Computed values

DFT-PBEsol gives LuSiNO2 (Imma, no. 74) a calculated E_gap of 2.15 eV. DFT-PBEsol gives CoCuAuNi2 (P4mm, no. 99) ((001) in-plane biaxial strain of +1.6%) a calculated E_gap of 0.00 eV. r²SCAN+D3(BJ) predicts that TaPt2S2Se4 (P3m1, no. 156) (uniaxial strain ε = +2% along [11-20]) has a calculated E_gap of 0.00 eV. When Sr2YTaO6 (P21/c) is measured, the optical gap is 4.7 eV (at room temperature, from the onset of optical absorption). DFT-HSE06 gives double perovskite strontium yttrium tantalate a calculated E_gap of 5.45 eV. DFT-HSE06 predicts that copper(I) tetracyanoborate (CuBC4N4) (P-43m, no. 215) ((110) in-plane biaxial strain of -1%) has a calculated E_gap of 4.80 eV. HSE06+D3(BJ) predicts that TiPt2Se3Te3 (P3m1, no. 156) (fixed HfPt2Se3Te3 cell) has a calculated E_gap of 0.00 eV. optPBE-vdW gives HfZrV4 (Cm, no. 8) a calculated E_gap of 0.00 eV. Measurements on unstrained ZnTiO3 (R-3) find a band gap of 3.1 eV. DFT-HSE06 gives zinc metatitanate (ZnTiO3) (Pnma, no. 62) (fixed CdTiO3 cell) a calculated E_gap of 3.80 eV. HSE06+D3(BJ) gives elemental fluorine (F) (I4/m, no. 87) (at 4 GPa) a calculated E_gap of 5.83 eV. HSE03 predicts that Pd3AuIn5Sn3 (Cm, no. 8) (fixed Cu3AuIn5Sn3 cell) has a calculated E_gap of 0.00 eV. HSE03 gives WCo4Al (F-43m, no. 216) (remark: doubtful: the cell isn't fully relaxed) a calculated E_gap of 0.00 eV. r²SCANh gives SrB2PbO6 (R-3, no. 148) ((0001) in-plane biaxial strain of -1.5%) a calculated E_gap of 3.56 eV. DFT-HSE06 gives HfTi4C5 (R-3m, no. 166) a calculated E_gap of 0.00 eV. DFT-PBEsol predicts that Hf3FeIr2 (P4/mmm) (-2.4% biaxial strain in the (001) plane) has a calculated E_gap of 0.00 eV. DFT-HSE06 predicts that chromium(VI) fluoride (CrF6) (R-3, no. 148) ((11-20) in-plane biaxial strain of +0.75%) has a calculated E_gap of 3.39 eV. CAM-B3LYP predicts that Cs2NaMnH6 (P-3m1, no. 164) (magnetic configuration: parallel) (remark: doubtful) has a calculated E_gap of 5.85 eV. SG4 gives Sr2CoGe (R3m) (+2% uniaxial strain along [0001]) a calculated E_gap of 0.00 eV. DFT-HSE06 gives Be3Cd3SeTe5 (P3m1, no. 156) (fixed Be3Zn3SeTe5 cell) a calculated E_gap of 1.75 eV. BEEF-vdW gives CuNiAl12 (R-3, no. 148) (uniaxial strain ε = -0.5% along [11-20]) a calculated E_gap of 0.00 eV. M11-L predicts that Mg4TeSeS10 (P-1, no. 2) (at 3 GPa) has a calculated E_gap of 0.00 eV. AM05 gives TaAgGa2 (P4/mmm, no. 123) a calculated E_gap of 0.00 eV. Experiment gives SrTa2O6 (phase not stated) a band gap of 4.4 eV (powder). DFT-r2SCAN predicts that strontium metatantalate (SrTa2O6) (P4/mmm, no. 123) has a calculated E_gap of 2.61 eV. SCAN predicts that Ag2SiSe3 (Cmc21) has a calculated E_gap of 0.86 eV. DFT-r2SCAN predicts that Mg8SeTe7 (Fmm2) (-1.5% biaxial strain in the (100) plane) has a calculated E_gap of 2.92 eV. N12 gives Na2SnBrI3 (I4mm) a calculated E_gap of 1.05 eV. r²SCAN+SOC predicts that La2YBiTe2 (Imm2, no. 44) (uniaxial strain ε = +2.4% along [001]) has a calculated E_gap of 0.00 eV. DFT-PBEsol gives Ba2TiSnO6 (Fm-3m, no. 225) a calculated E_gap of 2.93 eV. Experimentally, MnO2 (P42/mnm) has a band gap of 0.26 eV (β). DFT-r2SCAN gives β-manganese(IV) oxide (P42/mnm, no. 136) a calculated E_gap of 0.38 eV. HSE12s predicts that hexagonal zirconium(II) oxide (P-62m, no. 189) (at 10 GPa) has a calculated E_gap of 0.00 eV. r²SCAN+rVV10 gives C2INO (P-1, no. 2) a calculated E_gap of 2.04 eV. HSE12 gives LiAg4 (Immm, no. 71) a calculated E_gap of 0.00 eV. In the lab, BiOBr (P4/nmm) shows an optical gap of 2.63 eV (powder, undoped solvothermal microspheres). M05 gives tetragonal BiOBr (P4/nmm) a calculated E_gap of 4.19 eV.